When tetragonal Fe2Co (I4/mmm) (under an applied pressure of 16 GPa) is calculated with LDA, the net magnetization is 2.22 μB/atom.

When cubic CrRh3 (Pm-3m) is calculated with r2SCAN, the net magnetization is 0.47 μB/atom.

We ran r²SCAN+rVV10 on tetragonal CoAgNi4Ga2 (I4/mmm) and found that its net magnetization is 0.28 μB/atom.

We ran HSE06 on B2 NiMn (uniaxial strain ∥ [110]: +1.6%) and found that its net magnetization is 2.50 μB/atom.

When orthorhombic ordered CuSn0.5Si0.5O3 (Pmm2) is calculated with HISS (remark: not the ground state), the net magnetization is 0.20 μB/atom.

When Fe2CoGe (P4/mmm) (+1% biaxial strain in the (100) plane, other dimensions held) is calculated with PBEsol, the net magnetization is 1.28 μB/atom. When unstrained Fe2CoGe (F-43m) is measured, the saturation moment per atom is 1.25 μB (polycrystal, 5 K, SQUID magnetometry at 5 T).

When tetragonal Cs2FeGeTe4 (I-42m) is calculated with LDA, the net magnetization is 0.50 μB/atom.

When cubic MoCd4 (Im-3m) is calculated with WC, the net magnetization is 0.42 μB/atom.

We ran HSE06 on trigonal EuMn2Sb2 (P-3m1) (remark: not the ground state) and found that its net magnetization is 3.40 μB/atom.

We ran HISS on ZrMoSi6 (P4/mmm) (on the lattice of ZrMoAl6) and found that its net magnetization is 0.10 μB/atom.

We ran PBEsol+SOC on Mn2FeAl3 (P4/mmm) (+4.5% shear strain between [001] and [110]) and found that its net magnetization is 0.69 μB/atom.

We ran HSE06 on BaIrPdO6 (P312) (-0.8% biaxial strain in the (0001) plane) and found that its net magnetization is 0.33 μB/atom.

We ran r2SCAN on orthorhombic HfZr2VN4 (Pmmm) and found that its net magnetization is 0.27 μB/atom.

We ran HSE06 on triclinic TiAgF6 (P-1) (+1% biaxial strain parallel to (001)) and found that its net magnetization is 0.12 μB/atom.

We ran PBEsol on hexagonal CeSH (P6_3/mmc) and found that its net magnetization is 0.32 μB/atom.

We ran HISS on tetragonal Fr2MoOI5 (I4mm) (remark: not the ground state) and found that its net magnetization is 0.11 μB/atom.

When tetragonal Fe6Ga2C (P4/mmm) is calculated with PBEsol+SOC, the net magnetization is 1.15 μB/atom.

When monoclinic FeNi2Se4 (C2/m) is calculated with r2SCAN (remark: doubtful), the net magnetization is 0.25 μB/atom.

We ran PBEsol on VPbO2 (R-3m) (+2% uniaxial strain along [11-20]) and found that its net magnetization is 0.45 μB/atom.

We ran r²SCANh on rhombohedral GdGa3O6 (R3) and found that its net magnetization is 0.70 μB/atom.

When CoPdCu2N (P4/mmm) (-4.5% biaxial strain in the (001) plane) is calculated with AM05, the net magnetization is 0.30 μB/atom.

We ran PBEsol on orthorhombic MnPt5 (Cmmm) and found that its net magnetization is 0.74 μB/atom.

We ran HSE06 on rhombohedral NaLi2MoF6 (R-3) and found that its net magnetization is 0.30 μB/atom.

When tetragonal MnPd (P4/mmm) is calculated with PBEsol+SOC, the net magnetization is 0.00 μB/atom.